Calculated properties

YSc2N3 (P-3m1), +1% biaxial strain in the (0001) plane
functional: SevenNet-l3i5 (machine-learned potential)
energy relative to the unstrained structure: 2.953 meV/atom
average in-plane stress (tensile positive): 3.726 GPa

Tm₂Os₂FeSi₁₀ (No. 127)
functional: GGA-PBE
unit cell dimension a: 8.339 Å
c lattice constant: 6.712 Å

LiLaHfZrO6 (I-4)
functional: MACE-MPA-0 (machine-learned potential)
lowest Γ-point phonon frequency excluding acoustic modes (imaginary reported as negative): -227.3 cm⁻¹

RuTi₂ (No. 225)
functional: GGA-PBE
enthalpy of formation: -0.10 eV per atom

KLiNb2O6 (R3), on the lattice of LiAgNb2O6
functional: GGA-PBE
remark: doubtful
harmonic mean of the directional hole effective masses: 7.649 mₑ

BaHfAsBi (R3m)
functional: GGA-PBE
D(E) averaged from about 0.2 eV below to about 0.2 eV above EF: 0.288 states/eV per atom
avg. Fermi velocity vF: 5.525 10⁵ m/s

Ni₂GeSi (No. 4)
functional: GGA-PBEsol
shortest Ni–X distance (X in the first shell): 2.335 Å
longest center-to-vertex distance in the Ni coordination polyhedron: 2.945 Å

HfSiO₄ (No. 166), under biaxial strain of -1.5% in the (0001) plane
functional: GGA-PBE
average volume per atom: 23.0 A^3/atom
measured: unstrained HfSiO4 (I41/amd): volume = 10.73 Å³/atom (diffraction)

4H-ZnSe
functional: GGA-PBE
calculated VBM–CBM gap: 1.18 eV
measured: ZnSe (F-43m): band gap = 2.58 eV (298 K, direct)

CaTl2Si2 (P4mm), -0.5% biaxial strain in the (110) plane
functional: GGA-PBEsol
energy relative to the unstrained structure: 0.323 meV/atom
average in-plane stress (tensile positive): -0.350 GPa

AuGaAlP₃ (No. 156)
functional: revPBE
D(E) averaged from about 0.2 eV below to about 0.2 eV above EF: 0.326 states/eV per atom

Cd₂STe (No. 115)
functional: DFT-LDA
elastic stiffness coefficient c33: 65.09 GPa
elastic stiffness coefficient c44: 20.34 GPa
Hill-averaged Poisson ratio: 0.365
longitudinal wave speed cL in a polycrystal: 3.664 km/s
S-wave velocity of the polycrystalline material: 1.690 km/s
Debye temperature derived from elastic moduli: 185.1 K